First-principles data

Rh$_2$RuCuZr$_8$ (space group I4/mmm) by GGA-PBEsol -> DOS near E$_F$ (about ±0.4 eV) 0.787 states/eV per atom
SnInHf$_4$N$_2$ (space group P-6m2) by DFT-LDA -> formation energy per atom -1.41 eV/atom
ordered Rb$_{0.5}$K$_{0.5}$O (space group C2/c), +2.25% [001] uniaxial strain, lateral dimensions fixed by HLE16 -> calculated minimum vertical band gap 3.777 eV
GaAlTe$_5$ (space group I-4) by GGA-PBEsol -> formation energy per atom -0.25 eV/atom
YPdZnGe2 (space group I-4m2) by MACE-MPA-0 (machine-learned potential) (remark: without LO-TO splitting) -> highest Γ-point phonon frequency 241 cm⁻¹
LiAu$_3$ (space group P4/mmm) by HSE06 hybrid DFT -> mean atomic volume 16.4 Å3/atom; vs expt.: LiAu3 (Pm-3m): volume 15.68 Å³/atom (diffraction)
ordered PbS$_{0.5}$Se$_{0.5}$ (space group I4$_1$/amd), under 2 GPa pressure by HSE06 hybrid DFT -> calculated VBM–CBM gap 0.66 eV; vs expt.: PbS0.5Se0.5 (alloy, Fm-3m) at ambient pressure: band gap 0.33 eV (300 K)
GaNi$_2$Mg (space group P4/mmm), same cell size and shape as MgPt$_2$Ga by HSE06 hybrid DFT -> DOS near E$_F$ (about ±0.2 eV) 0.321 states/eV per atom, spin polarisation near the Fermi level 2.24 %, maximum atom-resolved spin moment 0.392 μB
CuPt$_2$W (space group Pmmm) by HSE06 hybrid DFT -> DOS near E$_F$ (about ±0.2 eV) 0.513 states/eV per atom, average v$_F$ 5.744 10⁵ m/s, shear modulus (VRH average) 115.0 GPa, VRH Young's modulus 301.7 GPa, ν$_{VRH}$ 0.311, aggregate compressional wave velocity V$_P$ 4.776 km/s
Al$_2$Ru$_3$Si (space group P4/mmm) by SevenNet-0 (machine-learned potential) -> minimum optical phonon frequency ω$_{min}$ at the Γ point (imaginary modes negative) 85.84 cm⁻¹
GaAgCuBO$_4$ (space group I-4) by GGA-PBEsol -> mean atomic volume 10.3 Å3/atom
2H-barium nickel trioxide, (10-10) plane strained biaxially by +1.5%, remaining dimensions unchanged by HSE12s -> calculated VBM–CBM gap 3.50 eV